Calculated properties

Task: estimate the HSE06 result for AlLa2 in C2/c (remark: doubtful: it includes the strain energy of another functional's geometry).
Answer: formation energy per atom -0.23 eV per atom

Q: What does PBEsol give for trigonal Ga2B4As3Sb3 in P3m1, #156 (+2% isotropic strain within the (0001) plane)?
A: The energy relative to the unstrained structure is 9.806 meV per atom and the half-trace of the in-plane stress tensor (compression negative) is 4.042 GPa.

Task: estimate the LDA result for orthorhombic Zr2AuB2 in Cmmm, #65 (lattice fixed to that of Ti2AuB2).
Answer: density of states within about 0.2 eV of the Fermi energy 0.356 states/eV per atom

Q: What does SG4 give for rhombohedral YGaCO in R-3m, #166?
A: The atomic volume is 13.4 A^3/atom.

Q: What does HSE06 give for BaSr in P-3m1?
A: The density of states within about 0.2 eV of the Fermi energy is 1.265 states/eV per atom and the Fermi velocity averaged over the Fermi surface is 2.295 10⁵ m/s.

Q: What does optPBE-vdW give for Y3AlGeO8 in Cm (remark: doubtful: it includes the strain energy of another functional's geometry)?
A: The formation energy per atom is -3.03 eV per atom.

Q: What does LDA give for hexagonal-diamond Ge (remark: without LO-TO splitting)?
A: The highest phonon wavenumber at q = 0 (without LO–TO splitting) is 291 cm^-1.
When it is measured, the highest zone-centre phonon is 299 cm⁻¹ (4-layer polytype, powder, Raman).

Q: What does PBEsol give for cubic Cs2Pb2O3 in I2_13, #199?
A: The theoretical energy band gap is 1.62 eV.

Task: estimate the PBEsol result for hexagonal Hf4AlSiC2 in P-6m2, #187.
Answer: density of states within about 0.2 eV of the Fermi energy 0.368 states/eV per atom, Hill shear modulus 112.2 GPa, isotropic Young's modulus in the Voigt–Reuss–Hill (VRH) scheme 271.4 GPa, C11 296.5 GPa, C12 72.34 GPa and C13 95.67 GPa

Q: What does PBEsol give for orthorhombic Ca2ZrO4 in Pbam, #55?
A: The m_h* (harmonic average over directions) is 1.630 m₀, the Hill shear modulus is 71.62 GPa, the isotropic Young's modulus in the Voigt–Reuss–Hill (VRH) scheme is 181.9 GPa, the Poisson's ratio (Hill) is 0.270 and the longitudinal wave speed c_L in a polycrystal is 7.272 km/s.

Q: What does LDA give for MgZr2Sn in P4/mmm?
A: The density of states within about 0.2 eV of the Fermi energy is 0.845 states/eV per atom and the Fermi velocity averaged over the Fermi surface is 3.963 10⁵ m/s.

Task: estimate the PBEsol+SOC result for CdPo in F-43m (remark: without LO-TO splitting).
Answer: highest phonon wavenumber at q = 0 (without LO–TO splitting) 119 cm^-1

Task: estimate the PET-OMAD-S (machine-learned potential) result for monoclinic ordered Hf0.5Ti0.5Si2 in C2/m, #12.
Answer: atomic volume 14.9 A^3/atom

Task: estimate the HSE06 result for tetragonal V8Pt in I4/mmm, #139.
Answer: theoretical energy band gap 0.00 eV

Task: estimate the PET-OMat-S+D3(BJ) (machine-learned potential) result for Sn2PtS4Se2 in C2/m (-0.5% biaxial strain in the (100) plane).
Answer: energy relative to the unstrained structure 0.236 meV per atom and half-trace of the in-plane stress tensor (compression negative) -0.345 GPa

Q: What does HSE06 give for hexagonal VRuGe in P-6m2, #187 (lattice fixed to that of NbRuGe)?
A: The density of states within about 0.2 eV of the Fermi energy is 0.515 states/eV per atom and the Fermi velocity averaged over the Fermi surface is 5.314 10⁵ m/s.

Task: estimate the HISS result for tetragonal MgYScPt2 in I-4m2, #119.
Answer: density of states within about 0.2 eV of the Fermi energy 0.495 states/eV per atom

Task: estimate the PBEsol result for orthorhombic BeZnSeTe in Pmm2, #25 (uniaxial strain ∥ [001]: +1.5%).
Answer: atomic volume 22.3 A^3/atom

Task: estimate the PBEsol result for tetragonal ScRh2PtB in P4/mmm, #123.
Answer: atomic volume 13.8 A^3/atom

Task: estimate the AM05 result for monoclinic TaW2N3 in Cm, #8 (remark: doubtful: it includes the strain energy of another functional's geometry).
Answer: formation energy per atom -0.74 eV per atom

Q: What does r2SCAN give for trigonal CsTlHfF6 in P312, #149 (remark: without LO-TO splitting)?
A: The highest phonon wavenumber at q = 0 (without LO–TO splitting) is 576 cm^-1.

Q: What does PBEsol give for AlBP2 in P3m1 (+0.5% uniaxial strain along [1-100])?
A: The energy relative to the unstrained structure is 0.214 meV per atom and the uniaxial stress (+ tensile, − compressive) is 0.909 GPa.

Q: What does r2SCAN give for KHg2AlS4 in I222 (at 0.5 GPa)?
A: The static dielectric constant κ is 9.2.

Q: What does optB88-vdW give for monoclinic Sn2SSeTe2 in Pm, #6?
A: The density of states within about 0.2 eV of the Fermi energy is 0.400 states/eV per atom.